According to DFT (PBE), Sr$_2$TiRuO$_6$ (space group P4/mmm, no. 123) (-0.75% (001) biaxial strain) has a density of states within about 0.2 eV of the Fermi energy of 0.401 states/eV per atom, a strain energy E$_s$ of 1.738 meV per atom and an average of the two in-plane principal stresses (tension taken as positive) of -2.616 GPa.
At the DFT (r2SCAN) level, Mg4S3Te (space group P3m1) (remark: without LO-TO splitting) shows a highest phonon wavenumber at q = 0 (without LO–TO splitting) of 394 cm-1.
According to hybrid DFT (HSE06), Li$_2$MnTa$_3$O$_8$ (space group R3m, no. 160) has a maximum local spin moment of 4.415 μ_B.
According to hybrid DFT (HSE06), LaCrO3 (space group Pnma) (spins alternating (010) planes) has a magnetic moment of 0.0 μB/atom.
At the DFT (r2SCAN) level, LaHg$_2$ (space group P6/mmm, no. 191) shows an atomic volume of 27 A^3/atom. When it is measured, the volume is 25.83 Å³/atom (diffraction).
At the MACE-MPA-0 (machine-learned potential) level, Sr$_2$TiNbO$_6$ (space group P4/mmm, no. 123) (+2.25% (001) biaxial strain) shows an atomic volume of 13 A^3/atom.
According to HSE03, Y$_4$AlGaN$_6$ (space group Cm, no. 8) has a calculated energy gap of 2.6 eV.
At the DFT (r2SCAN) level, HfZrMoNb2N5 (space group Imm2) (remark: doubtful: it includes the strain energy of another functional's geometry) shows an E$_f$ of -1.3 eV/atom.
According to Stillinger-Weber (force field), wurtzite CdTe (space group P63mc) (+1% biaxial strain in the (0001) plane, other dimensions held) has a frequency of the lowest Γ-point optical mode (negative values denote imaginary frequencies) of 53.17 cm-1.
According to DFT (r2SCAN), Pd$_4$GeSi (space group P-6, no. 174) (-0.75% (0001) biaxial strain) has a density of states within about 0.4 eV of the Fermi energy of 0.209 states/eV per atom, a strain energy E$_s$ of 0.815 meV per atom and an average of the two in-plane principal stresses (tension taken as positive) of -1.113 GPa.
At the PBE+D3(BJ) level, TaSbCl (space group P3m1) shows a density of states within about 0.2 eV of the Fermi energy of 0.427 states/eV per atom and a mean Fermi velocity ⟨v$_F$⟩ of 5.299 10⁵ m/s.
According to PET-OMAD-S (machine-learned potential), Ge$_3$Si$_3$N$_8$ (space group Cc, no. 9) (+2% (100) biaxial strain) has a strain energy E$_s$ of 10.38 meV per atom and an average of the two in-plane principal stresses (tension taken as positive) of 7.180 GPa.
At the MACE-MPA-0 (machine-learned potential) level, La3TiBi2O9 (space group Cmmm) shows a frequency of the lowest Γ-point optical mode (negative values denote imaginary frequencies) of -232.4 cm-1.
At the r²SCAN+rVV10 level, In3Al4NAs6 (space group R3m) (remark: doubtful: it includes the strain energy of another functional's geometry) shows an E$_f$ of -0.3 eV/atom.
At the DFT (PBEsol) level, YSc$_2$InN$_4$ (space group I4/mmm, no. 139) (uniaxial [110] strain of -2.4%, laterally clamped) shows a calculated smallest direct gap of 0.539 eV.
At the DFT (PBEsol) level, HfZr$_7$N$_8$ (space group C2/m, no. 12) shows a calculated energy gap of 0.0 eV.
According to HSE06@PBE, PAsO$_4$ (space group Pnma, no. 62) (-3% (100) biaxial strain) has a calculated energy gap of 6.6 eV.
According to SevenNet-l3i5 (machine-learned potential), Cs$_2$HfCl$_3$I$_3$ (space group R3m, no. 160) has an E$_f$ of -1.7 eV/atom.
At the revTPSS level, TiC (space group P63mc) shows an atomic volume of 12 A^3/atom. In experiments on TiC (Fm-3m), the volume is 10.13 Å³/atom (diffraction).
According to AM05, a free-standing 2D crystal of HfTaSSe$_3$ has an electron work function of 4.9 eV.
According to MACE-MPA-0 (machine-learned potential), Pt$_2$GeSi (space group P4/mmm, no. 123) has a single-crystal elastic constant C11 of 120.2 GPa, a single-crystal elastic constant C12 of 142.9 GPa, a single-crystal elastic constant C13 of 115.0 GPa, a single-crystal elastic constant C33 of 147.6 GPa and a single-crystal elastic constant C44 of -23.55 GPa.
At the SevenNet-l3i5 (machine-learned potential) level, rutile CoF$_2$ (+0.8% (001) biaxial strain) shows an atomic volume of 12 A^3/atom. In the lab, unstrained CoF2 (P42/mnm) shows a volume of 11.69 Å³/atom (diffraction).
At the PET-OMAD-S (machine-learned potential) level, SrAu$_2$ (space group P6/mmm, no. 191) (-1% (0001) biaxial strain) shows a strain energy E$_s$ of 2.407 meV per atom and an average of the two in-plane principal stresses (tension taken as positive) of -1.608 GPa.
At the GFN1-xTB (tight binding) level, SnGe$_2$Si$_2$ (space group R3m, no. 160) (remark: without LO-TO splitting) shows a highest phonon wavenumber at q = 0 (without LO–TO splitting) of 402 cm-1.